First-principles data

MS-PBEl run on Sn₂CdPbSe₂S₂ in C2/m, No. 12 finished: volume = 25.8 Å³ per atom
PBEsol run on CaSr₈Ba₆ in R-3, No. 148 finished: volume = 54.5 Å³ per atom
PBEsol+D3 run on Sr3AlO in Pm-3m finished: volume = 26.4 Å³ per atom
PET-MAD-S 1.6 (machine-learned potential) run on Cs₂GeF₂BrCl₃ in Fmm2, No. 42 finished: volume = 29.3 Å³ per atom
PET-OMat-S (machine-learned potential) run on SnTa₂Hf in P2₁/m, No. 11 finished: volume = 20.4 Å³ per atom
PET-OMat-S (machine-learned potential) run on VTa₂O₆ in P-31m, No. 162 finished: volume = 12.3 Å³ per atom; vs experiment: VTa2O6 (P42/mnm): volume 11.05 Å³/atom (diffraction)
r2SCAN+D3(BJ) run on In2Sb2Se3Te3 in C2/m finished: volume = 29.2 Å³ per atom
PET-OMat-S (machine-learned potential) run on FeZn2Al4Ga2 in Amm2 finished: volume = 15.5 Å³ per atom
r2SCAN+rVV10 run on Ru₃TiSc₂Si₃ in Amm2, No. 38 finished: volume = 14.8 Å³ per atom
PBEsol run on BiGa₂In₆ in C2/m, No. 12 finished: volume = 24.7 Å³ per atom
PBEsol run on AlAg₂Y₃ in P-3m1, No. 164 finished: volume = 23.1 Å³ per atom
r2SCAN+rVV10 run on PbAt₂ in P6₃mc, No. 186 finished: volume = 44.6 Å³ per atom
PBEsol run on PdCo₂Se₄ in C2/m, No. 12 finished: volume = 17.0 Å³ per atom
PBEsol run on Ti₃Al₄O₁₂ in R-3, No. 148 finished: volume = 9.4 Å³ per atom
r2SCAN run on Al₂GaIn₃As₅P in Cm, No. 8 finished: volume = 25.0 Å³ per atom
r2SCAN run on TiSrBa₅O₈ in Immm, No. 71 finished: volume = 19.6 Å³ per atom